Calculated properties

| Crystal | Symmetry | Case | Method | Remark | Result | measured |
|---|---|---|---|---|---|---|
| γ-GaSe | R3m | -2% uniaxial deformation along [1-100] | SevenNet-l3i5+D3(BJ) (machine-learned potential) | - | cell volume per atom 24.3 Å³ per atom | unstrained GaSe (P63/mmc): volume = 24.13 Å³/atom (diffraction) |
| Be4Te3O | P-43m | - | DFT-HSE06 | - | calculated bandgap energy 0.56 eV | - |
| KSr2O6I | R-3 | - | DFT-r2SCAN | without LO-TO splitting | highest optical phonon frequency at Γ 714 cm^-1 | - |
| RhCuAl2 | P4/mmm | - | DFT-r2SCAN | - | lowest zone-centre optic mode frequency (negative when imaginary) 101.2 cm^-1 | - |
| Pt4Ag6LiAu | I4/mmm | - | vdW-DF | - | calculated bandgap energy 0.00 eV | - |
| V4Se5S3 | Cm | - | HSE06+D3(BJ) | doubtful: the cell isn't fully relaxed | cell volume per atom 18.8 Å³ per atom | - |
| Na4BaP2 | R-3m | lattice fixed to that of Na4BaAs2 | evGW@r²SCAN | - | calculated smallest direct gap 1.500 eV | - |
| TiCuRhGa | F-43m | - | PET-OMAD-S (machine-learned potential) | - | lowest zone-centre optic mode frequency (negative when imaginary) 109.1 cm^-1 | - |